Compound, Symmetry, Case, Method, Result, expt.
antifluorite Li2Se, -, -, revPBE, average volume per atom 18.8 A^3/atom, volume 18.05 Å³/atom (diffraction)
Al3PN2, "P3m1, No. 156", -, PET-OMAD-S (machine-learned potential), C44 62.19 GPa; ν_VRH 0.285; empirically predicted hardness H_V 10.28 GPa; longitudinal acoustic velocity (polycrystalline average) 8.791 km/s; polycrystalline transverse sound velocity 4.823 km/s; Debye temperature from elastic constants 676.7 K, -
PtS, P42/mmc, -1% biaxial strain in the (001) plane, PBEsol, length of lattice vector a 3.435 Å; unit-cell parameter c 6.120 Å; density 10.45 g/cm³; mean NN distance 2.300 Å; minimum first-shell coordination distance d_min of Pt 2.300 Å; distance from platinum to the furthest atom in its first coordination sphere 2.300 Å, "unstrained PtS (cooperite, P42/mmc): a = 3.47, c = 6.12 Å; unstrained PtS (cooperite, tetragonal, P42/mmc): density 10.04 g/cm³"
LiF, Fm-3m, -, PET-MAD-S 1.6 (machine-learned potential), average lattice thermal conductivity at 300 K 14.14 W m-1 K-1; isotropic average of the lattice thermal conductivity tensor at 300 K in the absence of isotopic disorder 14.23 W m-1 K-1, "thermal conductivity 10 W/(m K) (273 K, isotopically pure 7Li)"
body-centered cubic Na, -, -, PBEsol, average volume per atom 35.8 A^3/atom, "volume 39.49 Å³/atom (293 K, diffraction)"
MgGeN2, R3m, +0.75% biaxial strain in the (0001) plane, PBE, computed electronic band gap 0.00 eV, "MgGeN2 (Pna21): band gap 4.28 eV (film, optical transmittance)"
MgHgS2, P-4m2, -2% biaxial strain in the (001) plane, PET-OMat-S (machine-learned potential), energy difference ΔE with respect to the unstrained lattice 3.134 meV per atom; half-trace of the in-plane stress tensor (compression negative) -1.026 GPa, -
Ti, P6/mmm, -, PBEsol, "C13 58.30 GPa; C33 259.8 GPa; C44 56.30 GPa; intraband plasma frequency ω_p (isotropic average) 3.296 eV; Drude ħω_p (ab-plane component) 3.281 eV; bare c-axis plasma frequency ω_p,c 3.325 eV", "C13 60.8 GPa (300 K, measured polycrystal stiffness), C33 228.4 GPa (300 K, measured polycrystal stiffness), C44 70.5 GPa (300 K, measured polycrystal stiffness); Ti (P63/mmc): plasma energy 2.52 eV (Drude fit by eye to infrared optical constants)"
cubic Mg2Ge, -, -, PBEsol, average volume per atom 21.4 A^3/atom, -
TiTa2Al, "P4/mmm, No. 123", -, PBEsol, average volume per atom 16.6 A^3/atom, -
WVC, "I-4m2, No. 119", -, PBEsol, C33 279.5 GPa; C44 127.6 GPa; ν_VRH 0.264; longitudinal acoustic velocity (polycrystalline average) 6.080 km/s; polycrystalline transverse sound velocity 3.442 km/s; Debye temperature from elastic constants 502.7 K, -
L1₁-ordered PtCu, -, +4.5% axial strain in the [0001] direction, EAM (force field), average volume per atom 13.1 A^3/atom, -